{"compound": "Ta2MoGa", "space_group": "#123", "method": "PBEsol", "electrical resistivity at 300 K [uOhm cm]": 27.4}
{"compound": "LaZr2Ir2", "space_group": "I4/mmm", "system": "on the lattice of LaTa2Ir2", "method": "PBEsol", "electrical resistivity at 300 K [uOhm cm]": 29.4}
{"compound": "ScPt2In", "space_group": "P63/mmc", "method": "PBEsol", "electrical resistivity at 300 K [uOhm cm]": 24.0}
{"compound": "TaNbW3", "space_group": "#107", "method": "r2SCAN", "electrical resistivity at 300 K [uOhm cm]": 4.9}
{"compound": "La2Cu2I", "space_group": "#187", "system": "lattice parameters set to La2Ni2I values", "method": "PBEsol", "electrical resistivity at 300 K [uOhm cm]": 74.1}
{"compound": "CaPt2B2C", "space_group": "#139", "system": "lattice parameters set to SrPt2B2C values", "method": "r2SCAN", "electrical resistivity at 300 K [uOhm cm]": 23.6}
{"compound": "Hf2AlSi2", "space_group": "#71", "method": "r2SCAN", "electrical resistivity at 300 K [uOhm cm]": 22.5}
{"compound": "TaWIr6", "space_group": "#123", "method": "PBEsol", "electrical resistivity at 300 K [uOhm cm]": 10.1}
{"compound": "SrAuPdSi2", "space_group": "I-4m2", "method": "r2SCAN", "electrical resistivity at 300 K [uOhm cm]": 20.9}
{"compound": "Ni2SnSb", "space_group": "#187", "method": "PBEsol", "electrical resistivity at 300 K [uOhm cm]": 7.6}
{"compound": "LuCu2", "space_group": "#227", "method": "PBEsol", "remark": "doubtful: differences from other cells or methods may come from unequal k-meshes, smearings or other settings", "electrical resistivity at 300 K [uOhm cm]": 41.9}
{"compound": "IrNiCu4", "space_group": "#123", "method": "PBEsol", "electrical resistivity at 300 K [uOhm cm]": 9.3}
{"compound": "PtPdAgGa", "space_group": "P4mm", "method": "PBEsol", "electrical resistivity at 300 K [uOhm cm]": 4.6}
{"compound": "SrZn3Si", "space_group": "#107", "method": "PBEsol", "electrical resistivity at 300 K [uOhm cm]": 13.4}
{"compound": "CaMgAu2Si", "space_group": "#119", "method": "r2SCAN", "electrical resistivity at 300 K [uOhm cm]": 29.5}
{"compound": "RuB2-type OsB2", "system": "(001) biaxial strain, ε = +1%", "method": "PBEsol", "electrical resistivity at 300 K [uOhm cm]": 29.0, "lab value": "unstrained OsB2 (orthorhombic, Pmmn): resistivity = 36 μΩ cm (ceramic, 300 K, four-probe ac resistivity)"}
{"compound": "Zr3PtPd2Al3", "space_group": "#189", "method": "r2SCAN", "electrical resistivity at 300 K [uOhm cm]": 100.5}
{"compound": "rutile-type IrO2", "method": "r2SCAN", "electrical resistivity at 300 K [uOhm cm]": 8.5, "lab value": "resistivity = 50 μΩ cm (300 K)"}
{"compound": "SrAl2SiSn", "space_group": "#156", "method": "r2SCAN", "remark": "doubtful", "electrical resistivity at 300 K [uOhm cm]": 89.8}
{"compound": "Ti4AsN2S", "space_group": "#187", "method": "PBEsol", "electrical resistivity at 300 K [uOhm cm]": 19.2}
{"compound": "La2Ni2AsP", "space_group": "#187", "method": "PBEsol", "electrical resistivity at 300 K [uOhm cm]": 37.5}
{"compound": "PdPtSi2", "space_group": "#31", "method": "PBEsol", "electrical resistivity at 300 K [uOhm cm]": 17.2}
{"compound": "HfTaWMo", "space_group": "#35", "system": "lattice parameters set to TiTaWMo values", "method": "PBEsol", "electrical resistivity at 300 K [uOhm cm]": 11.8}
{"compound": "Ni5AlAs", "space_group": "#123", "method": "PBEsol", "electrical resistivity at 300 K [uOhm cm]": 11.5}